Ba3Zn5In2O11 (F-43m): calculated and measured properties

### Volume
| source | value | notes |
|---|---|---|
| HSE06 | 14.23 Å³/atom | calculated |
| r2SCAN | 14.18 Å³/atom | calculated |
| expt. | 14.19 Å³/atom | diffraction |